DFT results

With GGA-PBEsol, we obtain for ZnBeSe2 in R3m (+1% biaxial strain in the (0001) plane) a unit-cell edge length a of 3.844 Å, a c lattice constant of 18.63 Å, a D_calc of 4.855 g/cm³, a mean NN distance of 2.284 Å, a shortest Be–neighbor distance in the first coordination shell of 2.209 Å and a maximum first-shell Be–neighbour separation r_max of 2.315 Å. With GGA-PBEsol, we obtain for ZnCdS2 in P-4m2 (-2.4% biaxial strain in the (001) plane) a unit-cell edge length a of 3.833 Å, a c lattice constant of 5.830 Å, a D_calc of 4.689 g/cm³, a mean NN distance of 2.366 Å, a shortest Cd–neighbor distance in the first coordination shell of 2.500 Å and a maximum first-shell Cd–neighbour separation r_max of 2.500 Å. Experimentally, B (R-3m) at ambient pressure has a = 4.918, c = 12.581 Å (diffraction). Experimentally, B (β-rhombohedral, R-3m) at ambient pressure has a density of 2.3 g/cm³ (single crystal, X-ray density, X-ray diffraction). Calculations on alpha-boron in R-3m (at 5 GPa) with GGA-PBEsol yield a unit-cell edge length a of 4.836 Å, a c lattice constant of 12.41 Å, a D_calc of 2.571 g/cm³, a mean NN distance of 1.710 Å, a shortest B–neighbor distance in the first coordination shell of 1.654 Å and a maximum first-shell B–neighbour separation r_max of 1.963 Å. Experiment gives HfC (B1, Fm-3m) at ambient pressure a = 4.648 Å. Experiment gives HfC (face-centred cubic, Fm-3m) at ambient pressure a density of 12.7 g/cm³ (theoretical density). With GGA-PBEsol, we obtain for rock-salt hafnium carbide (at 4 GPa) a unit-cell edge length a of 4.582 Å, a D_calc of 13.15 g/cm³, a mean NN distance of 2.291 Å, a shortest C–neighbor distance in the first coordination shell of 2.291 Å, a maximum first-shell C–neighbour separation r_max of 2.291 Å and a volumetric strain of -1.505 %. Experimentally, unstrained Mg2Si (Fm-3m) has a = 6.338 Å (300 K) and a density of 1.99 g/cm³ (300 K). Calculations on magnesium silicide in Fm-3m (+2.4% uniaxial strain along [111]) with r²SCAN yield a unit-cell edge length a of 6.363 Å, a D_calc of 1.978 g/cm³, a mean NN distance of 2.740 Å, a shortest Mg–neighbor distance in the first coordination shell of 2.740 Å, a maximum first-shell Mg–neighbour separation r_max of 2.801 Å and an avg. transverse strain ε_T of -0.373 %. Measurements on Hf (P63/mmc) find a = 3.2, c = 5.07 Å (hcp, 298 K) and a density of 13.3 g/cm³ (hcp, 298 K). With GGA-PBEsol, we obtain for hcp hafnium a unit-cell edge length a of 3.156 Å, a c lattice constant of 4.989 Å, a D_calc of 13.78 g/cm³, a mean NN distance of 3.089 Å and an average nearest-neighbor distance around Hf (CN = 12) of 3.123 Å. Experiment gives MgAgAs (F-43m) a = 6.24 Å (C1 type (fluorite-like)). With GGA-PBEsol, we obtain for MgAgAs in F-43m a unit-cell edge length a of 6.198 Å, a D_calc of 5.778 g/cm³, a mean NN distance of 2.684 Å and an average nearest-neighbor distance around As (CN = 4) of 2.684 Å. Experimentally, unstrained YC2 (CaC2 type, I4/mmm) has a = 3.664, c = 6.169 Å (297 K, neutron diffraction) and a density of 4.528 g/cm³. With GGA-PBEsol, we obtain for tetragonal YC2 in I4/mmm (-2% uniaxial strain along [001]) a unit-cell edge length a of 3.630 Å, a c lattice constant of 6.026 Å, a D_calc of 4.723 g/cm³, a mean NN distance of 1.651 Å, a shortest C–neighbor distance in the first coordination shell of 1.294 Å and a maximum first-shell C–neighbour separation r_max of 1.294 Å. In the lab, AlAs (F-43m) at ambient pressure shows a = 5.66 Å (298 K). In the lab, AlAs (cubic, F-43m) at ambient pressure shows a density of 3.76 g/cm³ (300 K). With GGA-PBEsol, we obtain for aluminum arsenide (at 3 GPa) a unit-cell edge length a of 5.609 Å, a D_calc of 3.835 g/cm³, a mean NN distance of 2.429 Å, a shortest As–neighbor distance in the first coordination shell of 2.429 Å, a maximum first-shell As–neighbour separation r_max of 2.429 Å and a volumetric strain of -3.752 %. Experiment gives unstrained NaScO2 (R-3m) a = 3.166, c = 16.27 Å (diffraction). Calculations on O3-NaScO2 in R-3m (+1% biaxial strain in the (0001) plane) with GGA-PBEsol yield a unit-cell edge length a of 3.178 Å, a c lattice constant of 16.17 Å, a D_calc of 3.522 g/cm³, a mean NN distance of 2.209 Å, a shortest O–neighbor distance in the first coordination shell of 2.133 Å and a maximum first-shell O–neighbour separation r_max of 2.133 Å. Experiment gives Nb (Im-3m) at ambient pressure a density of 8.57 g/cm³ (at STP). Experiment gives Nb (cubic, Im-3m) at ambient pressure a = 3.301 Å. With GGA-PBEsol, we obtain for niobium (at 10 GPa) a unit-cell edge length a of 3.216 Å, a D_calc of 9.280 g/cm³, a mean NN distance of 2.785 Å, a shortest Nb–neighbor distance in the first coordination shell of 2.785 Å, a maximum first-shell Nb–neighbour separation r_max of 2.785 Å and a volumetric strain of -4.915 %. When SiO2 (Cc) is measured, a = 18.49, b = 4.991 Å (single crystal, single-crystal X-ray diffraction, on the paper's own axes). When SiO2 (low tridymite (monoclinic), Cc) at ambient pressure is measured, the density is 2.26 g/cm³. Calculations on silica in Cc (at 6 GPa) with r²SCAN yield a unit-cell edge length a of 4.860 Å, a lattice parameter b of 7.933 Å, a c lattice constant of 7.816 Å, a D_calc of 2.662 g/cm³, a mean NN distance of 1.599 Å and a shortest O–neighbor distance in the first coordination shell of 1.591 Å. Experiment gives Al4C3 (R-3m) a = 3.33, c = 24.98 Å (D7_1 type) and a density of 2.99 g/cm³ (theoretical density). With GGA-PBEsol, we obtain for rhombohedral aluminum carbide in R-3m a unit-cell edge length a of 3.338 Å, a c lattice constant of 24.99 Å, a D_calc of 2.974 g/cm³ and a mean NN distance of 1.967 Å. Experiment gives MgSe (Fm-3m) a = 5.45 Å (rock-salt, 298 K) and a density of 4.2 g/cm³ (rock salt). With GGA-PBEsol, we obtain for NaCl-type magnesium selenide a unit-cell edge length a of 5.447 Å, a D_calc of 4.244 g/cm³, a mean NN distance of 2.724 Å and a shortest Mg nearest-neighbor distance of 2.724 Å. With r²SCAN, we obtain for Al2RuNb in I-4m2 a unit-cell edge length a of 3.966 Å, a c lattice constant of 7.700 Å, a D_calc of 6.797 g/cm³ and a mean NN distance of 2.764 Å. In experiments on Nb3Sn (Pm-3n), a = 5.29 Å and the density is 8.92 g/cm³. Calculations on cubic niobium-tin with r²SCAN yield a unit-cell edge length a of 5.302 Å, a D_calc of 8.856 g/cm³, a mean NN distance of 2.729 Å and an average nearest-neighbor distance around Sn (CN = 12) of 2.964 Å.